## monoclinic HfZr5C3N3 (space group Cm)
PBEsol results
calculated energy band gap: 0.00 eV

## Pb3Zn2S5 (space group I4/mmm)
r²SCAN results
harmonic average of the effective mass of holes over crystal directions: 0.409 m_e

## triclinic Ca2As2O7 (space group P-1)
HSE06 results
calculated energy band gap: 5.55 eV

## trigonal Ta3Nb2CN4 (space group P3m1)
SG4 results
formation energy: -1.10 eV atom⁻¹

## TiSn2S3Se3 (space group R3)
MACE-MPA-0 (machine-learned potential) results
remark: doubtful: it includes the strain energy of another functional's geometry
formation energy: -0.58 eV atom⁻¹

## SnGe2Se3 (space group P21/m)
HSE06 results
calculated minimum direct band gap: 0.509 eV

## TaIrNi2 (space group P4/mmm), on the lattice of TaCoNi2
HSE12s results
calculated energy band gap: 0.00 eV

## CsK5As2 (space group P3m1)
rSCAN results
calculated energy band gap: 0.33 eV

## AcCd2BiO6 (space group R3), -3.6% biaxial strain in the (0001) plane
MGGAC results
calculated minimum direct band gap: 1.881 eV

## rhombohedral Ca2Hf7O16 (space group R-3)
HSE06 results
calculated energy band gap: 6.02 eV

## tetragonal Ti3Cu4 (space group I4/mmm), +0.75% axial strain in the [110] direction
PBEsol results
mean atomic volume: 13.5 A^3/atom
expt.: unstrained Ti3Cu4 (I4/mmm): volume = 13.86 Å³/atom (diffraction)

## monoclinic Al3GaGe4Se4 (space group C2/m)
DD-r²SCANH results
calculated energy band gap: 1.44 eV